First-principles data

## CsHF [C2/m], Ba substituting for Cs, 1 in 8
HSE results
remark: doubtful
net magnetic moment of the simulation cell (spin only): 0.500 Bohr magnetons
max. atomic spin moment m_s: 0.007 Bohr magnetons

## Ru₂Rh₃Pt₄ (001) [No. 12], d_slab = 11.6 Å
HSE results
remark: doubtful: it includes the strain energy of another functional's geometry
γ_surf: 2.07 J/m²

## CoPt3 [Pmmm]
r²SCAN results
E_f: -0.09 eV/atom

## Ti₇Fe₄Co₂ [No. 12]
r²SCAN results
remark: doubtful
N(E) within ~0.4 eV of E_F: 0.909 states/eV per atom
spin polarization near E_F: 1.22 %
max. atomic spin moment m_s: 2.346 Bohr magnetons

## PbSn₄S₅ (100) [No. 79], d_slab = 18.3 Å
GGA-PBEsol results
IP: 4.33 eV

## CrTe₂I [No. 12], neutral I antisite on the Te site (next to 1 Cr and 2 Te), periodic cell with 24 atoms
TASK results
remark: doubtful: the moment doesn't fit the electron count, so bands are partly filled on this k-mesh
net magnetic moment of the simulation cell (spin only): 16.26 Bohr magnetons
max. atomic spin moment m_s: 3.321 Bohr magnetons

## Mn₂Ni₅Si [No. 55], Mo replacing Mn, substituted fraction x = 1/8
HSE results
N(E) within ~0.4 eV of E_F: 0.232 states/eV per atom
spin polarization near E_F: 16.12 %
net magnetic moment of the simulation cell (spin only): 42.16 Bohr magnetons
max. atomic spin moment m_s: 4.018 Bohr magnetons

## TiV₂Ir [No. 131], neutral vanadium antisite on the Ir site, periodic cell with 32 atoms
HSE results
N(E) within ~0.4 eV of E_F: 0.623 states/eV per atom

## Mg₃Pd₂AuGa₃ [No. 189], neutral Mg antisite on the Pd site, periodic cell with 27 atoms
r²SCAN results
remark: doubtful
N(E) within ~0.4 eV of E_F: 0.280 states/eV per atom

## Sr₃Pd₂Ge₄, (110) slab, thickness: approx. 8 Å, indexing: ordered cell, substitution: Ni for outermost Pd
r²SCAN results
E_vac − E_F: 3.30 eV

## Mo₄SSe₂Te₅ [No. 8], As replacing Se (site 2 of 2), substituted fraction x = 1/4
rVV10 results
ΔE_sub: 1.13 eV

## YHBrI [No. 186], 2D slab, N = 3 layers
HSE06+D3 results
calculated smallest valence-to-conduction band gap at the same k-point: 4.083 eV

## Sr₂Au₂Sn [No. 12]
GGA-PBEsol results
N(E) within ~0.4 eV of E_F: 0.357 states/eV per atom

## W₂ReO₉ [No. 65], neutral Re antisite on the W site, 24-atom simulation cell, with respect to the elemental phases
GGA-PBEsol results
remark: doubtful: two programs disagree under PBEsol
ΔE_f: 2.45 eV

## KCrS₂ (112̄0) [No. 164], d_slab = 7.2 Å
GGA-PBEsol results
magnetization M: 0.75 μ_B/atom

## CrNi14Ga [P4/mmm], neutral Ga-on-Ni antisite (site 2 of 5), 32-atom cell
r²SCAN results
mean outward NN displacement Δr around the defect: 0.028 Å
maximum atomic displacement in the host lattice: 0.034 Å

## CaYAgAl [F-43m], neutral Y vacancy, 32-atom cell, from the pure elements
HSE results
remark: doubtful: it includes the strain energy of another functional's geometry
ΔE_f: 2.62 eV

## Cs₄HF₂Br [No. 47]
HSEsol results
harmonic average of the effective mass of holes over crystal directions: 1.368 mₑ

## NbS₂ [No. 160]
HSE06+D3(BJ) results
calculated band gap: 0.00 eV
measured: NbS2 (phase not stated): band gap 0 eV (a metal, no gap)

## TaRuCoAl [No. 216], Ga replacing Al, substituted fraction x = 1/8
GGA-PBEsol results
N(E) within ~0.4 eV of E_F: 0.607 states/eV per atom
spin polarization near E_F: 36.73 %
net magnetic moment of the simulation cell (spin only): 7.408 Bohr magnetons
max. atomic spin moment m_s: 0.782 Bohr magnetons

## WMoS₄ [No. 187], Br replacing S (next to 3 Mo), substituted fraction x = 1/16
HSE06+D3(BJ) results
calculated maximum gap around the Fermi energy: 0.751 eV
calculated energy separation between the highest filled and lowest empty states: 0.000 eV
measured: undoped WMoS4 (alloy, P63/mmc): band gap 1.4 eV (photoluminescence at ambient conditions)

## MgSc₂InN [No. 123], neutral H interstitial, 30-atom simulation cell, with respect to the elemental phases
HSE results
remark: doubtful: it includes the strain energy of another functional's geometry
ΔE_f: 0.40 eV

## In₃S₄ [No. 141], Ti replacing In (4-fold site), substituted fraction x = 1/12
PET-OMat-S (machine-learned potential) results
ΔE_sub: -1.21 eV

## Ba₃W₂O₉ [No. 167], Re replacing W, substituted fraction x = 1/4
AK13 results
net magnetic moment of the simulation cell (spin only): 1 Bohr magnetons
max. atomic spin moment m_s: 0.769 Bohr magnetons

## FeCo₃Ni₂ [No. 2]
EAM (force field) results
compression modulus: 168 GPa

## NaLi₃Ti₄Ir₄Sn₄ [No. 215]
MACE-MPA-0 (machine-learned potential) results
E_f: -0.55 eV/atom

## CoNiCu₃ (110) [No. 107], d_slab = 5.3 Å
r2SCAN+rVV10 results
E_vac − E_F: 4.72 eV

## WAs₂ [No. 12], Bi replacing As (8-fold site), substituted fraction x = 1/24
GGA-PBEsol results
ΔE_sub: 1.64 eV

## MgC₂ (100) [No. 136], d_slab = 7.8 Å
GGA-PBEsol results
γ_surf: 1.16 J/m²

## ZnO2 [Pa-3], B substituting for Zn, 1 in 8
r²SCAN results
remark: doubtful
calculated maximum gap around the Fermi energy: 1.548 eV
measured: ZnO2 (Pa-3): band gap 4.6 eV (nanostructure, optical absorption)

## rutile TiO₂ [No. 136], Cr replacing Ti, substituted fraction x = 1/8
r2SCAN+rVV10 results
remark: doubtful
calculated maximum gap around the Fermi energy: 0.868 eV
measured: undoped TiO2 (rutile, P42/mnm): band gap 3.0 eV

## Sr₄Mg₃Ag (110) [No. 123], d_slab = 11.4 Å
r²SCAN results
γ_surf: 0.53 J/m²